Cs2KInI6 (Fm-3m, #225) (-2.4% biaxial strain in the (001) plane) was studied in HSE06@PBE, where its calculated energy band gap equals 2.15 eV.
ScV2N2I (P-6m2, #187) was studied in PET-MAD-S 1.6 (machine-learned potential), where its G_VRH equals 70.33 GPa, its Young's modulus (Voigt–Reuss–Hill average) equals 180.6 GPa, its elastic modulus C11 equals 233.9 GPa, its elastic modulus C12 equals 85.87 GPa, its elastic modulus C13 equals 66.45 GPa and its elastic modulus C33 equals 365.7 GPa.
Within r²SCAN, Tl2PdFeF7 (Imma, #74) is found to have a max. atomic spin moment ms of 4.230 Bohr magnetons.
TiMn2 (P6_3/mmc, #194) was studied in GGA-PBEsol, where its E_form equals -0.33 eV per atom. Experiment gives it a formation enthalpy of -0.3 eV per atom (give or take 0.023, at 298 K, by drop calorimetry).